Crystal, Space group, System, Method, Remark, Result, lab value
ordered Hf0.25Zr0.75Se2, Pmm2, -, revPBE, -, calculated min. direct gap 0.522 eV, -
W8Cr2Re5, P4_2/mnm, -, PBE, -, maximum local spin moment 1.340 μ_B, -
B2 NiAl, Pm-3m, -, PBE, -, compression modulus 158 GPa, bulk modulus = 158 GPa
ordered Sc0.5Al0.5N, C2/m, +0.8% biaxial strain in the (010) plane, PBEsol, -, lattice parameter along the a axis 10.11 Å; b lattice parameter 3.012 Å; cell parameter along the c axis 5.301 Å; ρ 4.171 g/cc; average nearest-neighbor distance 2.099 Å; minimum first-shell distance around N 2.053 Å, -
FeMo2, P-3m1, P-3m1 order with 67% unlike pairs, vdW-DF-cx, -, "near-Fermi-level density of states (DOS, window half-width ≈ 0.4 eV) 0.955 states/eV per atom; spin polarization near the Fermi level 23.80 %; maximum local spin moment 1.992 μ_B", -
RuO2, I4_1/amd, -, GFN1-xTB (tight binding), -, mean atomic volume 12.2 Å³ per atom, RuO2 (P42/mnm): volume = 10.46 Å³/atom (diffraction)
In2HfSiO7, Cm, -, SevenNet-l3i5 (machine-learned potential), -, lowest ω_opt(Γ) (< 0 if imaginary) 68.62 cm⁻¹, -
Al4TeSe2S, -, sheet, HSE06@PBE, doubtful, conduction band minimum below the vacuum level 3.65 eV, -
Pb2ZrTiO6, P4/mmm, -, PBE+U, -, hole effective mass mh* harmonically averaged over directions 0.459 m0, -
cubic TiO2, Fm-3m, -, LAK, -, calculated bandgap energy 1.70 eV, "TiO2 (anatase, I41/amd): band gap = 3.2 eV"
ordered Hf0.5Ti0.5WSi2, Pm, +0.5% biaxial strain in the (001) plane, PBEsol, -, lattice parameter along the a axis 4.893 Å; b lattice parameter 4.034 Å; cell parameter along the c axis 6.059 Å; ρ 9.810 g/cc; average nearest-neighbor distance 2.544 Å; minimum first-shell distance around Ti 2.605 Å, -
ordered Hf0.125Ti0.875Si, Pmmm, -, PET-MAD-S 1.6 (machine-learned potential), -, mean atomic volume 14.9 Å³ per atom, -